Simulation summary

crystal, symmetry, case, theory, remark, result, experiment
Ta2W2Co, I4/mmm, keeping the Ta2W2Ru lattice, optB88-vdW, -, DOS within ~0.2 eV of E_F 0.924 states/eV per atom; near-E_F spin polarization 17.77 %; maximum local spin moment 0.962 Bohr magnetons, -
NdGa2Sb, P4/mmm, -, r2SCAN+SOC, -, DOS within ~0.2 eV of E_F 0.825 states/eV per atom; maximum local spin moment 2.790 Bohr magnetons; largest orbital moment magnitude on any atom 0.693 Bohr magnetons, -
Ta3Mo4, I4mm, -, PBEsol, -, DOS within ~0.2 eV of E_F 0.537 states/eV per atom; energy relative to the I4/mmm phase 46.57 meV/atom, -
CoPd3, P4/nmm, -, optB88-vdW, -, DOS within ~0.2 eV of E_F 1.429 states/eV per atom; near-E_F spin polarization -26.50 %; maximum local spin moment 1.797 Bohr magnetons, "CoPd3 (alloy, Fm-3m): ordered moment 2 μB (for Co, neutron diffuse scattering)"
Hf2VPb, P4/mmm, -, LDA, -, DOS within ~0.2 eV of E_F 0.875 states/eV per atom; Fermi-surface average of v_F 2.990 10⁵ m/s, -
NaAu5Zn, I-4m2, -, PBEsol, "doubtful: the k-mesh, or the interpolation on it, may be too coarse", DOS within ~0.2 eV of E_F 0.195 states/eV per atom, -
W5TiNi2, P-4m2, -, LDA, -, DOS within ~0.2 eV of E_F 1.191 states/eV per atom, -
Pd2In3, P-3m1, "+2.4% biaxial strain in the (0001) plane, other dimensions held", LDA, -, DOS within ~0.2 eV of E_F 0.330 states/eV per atom, -
In5AsSb4, R3m, -, revTPSS, -, DOS within ~0.2 eV of E_F 0.044 states/eV per atom, -
CrPd5P, P4/mmm, -, PBEsol, -, DOS within ~0.2 eV of E_F 0.746 states/eV per atom; near-E_F spin polarization 79.13 %; maximum local spin moment 3.140 Bohr magnetons; E_MAE (easy axis > 0) -0.010 meV/atom; magneto-crystalline anisotropy energy (MAE) per volume (positive values favour an easy axis) -0.111 MJ/m³; atomic orbital magnetic moment (most magnetic element) 0.007 Bohr magnetons, -
Zn2GaMg, Pmma, +2% uniaxial deformation along [001], r2SCAN, -, DOS within ~0.2 eV of E_F 0.301 states/eV per atom; energy relative to the unstrained structure 2.216 meV/atom; uniaxial stress σ (positive in tension) 2.251 GPa, -
Ru6PtNi2, P-3m1, -, r2SCAN, -, DOS within ~0.2 eV of E_F 1.207 states/eV per atom, -
Hg2ZnSb2, P3m1, (0001) plane strained biaxially by -1%, PBEsol, -, DOS within ~0.2 eV of E_F 0.408 states/eV per atom; energy relative to the unstrained structure 1.461 meV/atom; average of the two in-plane principal stresses (tension taken as positive) -0.810 GPa, -
Fe3Co3Pd2, Fmmm, -, r2SCAN, doubtful: it relaxed to a cell whose proportions differ from the given one's by over 8%, DOS within ~0.2 eV of E_F 0.706 states/eV per atom; near-E_F spin polarization -66.11 %; maximum local spin moment 3.204 Bohr magnetons, -
VNi3, P63/mmc, keeping the NbNi3 lattice, PBEsol, -, DOS within ~0.2 eV of E_F 0.909 states/eV per atom, -
SrTaO3, I4/mcm, +1% uniaxial deformation along [110], PBEsol, -, DOS within ~0.2 eV of E_F 0.241 states/eV per atom; energy relative to the unstrained structure 1.191 meV/atom; uniaxial stress σ (positive in tension) 3.128 GPa, -